DFT results

When AgZnF3 in Pnma (on the lattice of NaZnF3) is calculated with DFT (r2SCAN), the average nearest-neighbor distance is 2.059 Å and the Ag-site bond length averaged over the 8 nearest neighbours is 2.521 Å.
When TiWTaC3 in P3m1 is calculated with DFT (r2SCAN), the near-Fermi-level density of states (DOS, window half-width ≈ 0.2 eV) is 0.327 states/eV per atom.
We ran DFT (PBEsol) on CuCrTe2 in P-4m2 (uniaxial [100] strain of +1%) and found that its near-Fermi-level density of states (DOS, window half-width ≈ 0.2 eV) is 0.486 states/eV per atom, its spin polarization near the Fermi level is 99.59 %, its largest atomic spin magnetic moment is 3.150 Bohr magnetons, its strain energy Es is 0.254 meV per atom and its uniaxial stress σ (positive in tension) is 0.351 GPa.
We ran DFT (PBEsol) on Cu3Sn in P63/mmc (uniaxial [1-100] strain of +3%) and found that its volume is 14.0 Å^3/atom. Measurements on unstrained Cu3Sn (Cmcm) find a volume of 14.29 Å³/atom (293 K, diffraction).
We ran GW (G0W0@PBE) on YScGaN3 in P3m1 (on the lattice of YScInN3) and found that its calculated minimum vertical band gap is 2.509 eV.
We ran WC on LaLuO3 in P3m1 and found that its directionally averaged hole effective mass (harmonic mean) is 0.987 m0.
We ran DFT (PBE) on Pb3HfTi2O9 in P-3m1 and found that its E_form is -2.37 eV per atom.
We ran DFT (r2SCAN) on CdZnSb4 in F222 and found that its volume is 29.9 Å^3/atom.
We ran DFT (PBE) on SnGeO4 in I-4m2 and found that its bulk modulus K is 154 GPa.
When La2Ir2I in P63/mmc is calculated with PET-OMat-S (machine-learned potential), the elastic stiffness constant C44 is 16.14 GPa, the Poisson's ratio (Voigt–Reuss–Hill average) is 0.325, the aggregate compressional wave velocity VP is 3.136 km s⁻¹, the polycrystalline transverse sound velocity is 1.598 km s⁻¹ and the elastic Debye temperature θD is 172.5 K.
We ran DFT (r2SCAN) on Ba2SrTi3O9 in Pmm2 (uniaxial [010] strain of +2%) and found that its calculated energy gap is 2.22 eV.
We ran DFT (LDA) on MoReS2Te2 in P3m1 (biaxially strained by -4.5% in the (0001) plane) and found that its near-Fermi-level density of states (DOS, window half-width ≈ 0.2 eV) is 0.316 states/eV per atom.